1. tetragonal AgMnO4 [I-42m, #121]: r²SCAN+rVV10 net magnetization 0.0 μB/atom
2. monoclinic BiO2 [C2/c, #15]: r²SCAN+rVV10 K0 93 GPa
3. perovskite KMgH3: HSE computed energy gap 3.6 eV
4. orthorhombic Li2MnCl4 [Imma, #74]: PBEsol+U ν of the most intense IR absorption 232 cm^-1, IR intensity of the strongest mode 369 km/mol per formula unit, total integrated infrared absorption intensity per unit volume 12.74 km/mol per Å³, ratio of strongest-line to total infrared intensity (I_max/I_tot) 20 %, frequency of the highest optical mode at q = 0 neglecting LO–TO splitting 367 cm^-1
5. hexagonal BaCdSi [P-6m2, #187]: GGA-PBEsol electron-phonon-coupling-weighted log-average phonon energy 11.0 meV, clean-limit London penetration depth 147 nm, clean-limit coherence length 1370 nm, product λ⟨ω²⟩ of EPC constant and mean square phonon frequency 94 meV²
6. triclinic CsTlSn2Te6 [P1, #1]: HSE computed smallest direct band-gap energy Eg,dir 1.51 eV
7. monoclinic YC7I2 [C2/m, #12]: r²SCAN+rVV10 theoretical density 4.12 g/cc, energy relative to competing phases 47 meV atom⁻¹, cohesive energy Ec 6.56 eV/atom, Fermi-level density of states 0.12 per eV per atom
8. monoclinic Li5SbO5 [C2/m, #12]: GGA-PBE computed energy gap 3.0 eV
9. orthorhombic CsNa2AuS2 [Pnnm, #58]: HSE computed smallest direct band-gap energy Eg,dir 3.23 eV, theoretical density 4.15 g/cc, energy relative to competing phases -5 meV atom⁻¹
10. LiCaAlF6 (LiCAF): r²SCAN V/N 12 A^3/atom; vs measured: volume = 11.63 Å³/atom (diffraction)
11. cubic Ba2SrIrO6 [Fm-3m, #225]: r²SCAN net magnetization 0.0 μB/atom
12. monoclinic LiIn2SbO6 [P2_1, #4]: r²SCAN energy relative to competing phases 36 meV atom⁻¹